DFT results

Q: What does HSE06 give for Mg4Sn3Se5Te2 (R3m)?
A: The calculated energy gap is 0.57 eV.

Q: What does r2SCAN give for HfZrSn₂S₈ (C2/m) (under biaxial strain of +2.4% in the (001) plane, other dimensions fixed)?
A: The E_strain is 8.726 meV per atom and the direction-averaged in-plane stress σ_ip (positive for tension) is 2.420 GPa.

Q: What does r2SCAN give for antiperovskite Ba₃SnO?
A: The a-axis lattice constant is 5.465 Å, the ρ is 5.562 g/cm^3, the mean nearest-neighbour distance is 2.959 Å, the shortest Ba–neighbor distance in the first coordination shell is 2.732 Å and the longest Ba–X distance (X = first-shell neighbor) is 2.732 Å.
Experiment gives it a = 5.448 Å (diffraction).

Task: estimate the PBEsol result for AuAgSn₄ (C2/m).
Answer: volume per atom 23.7 Å³/atom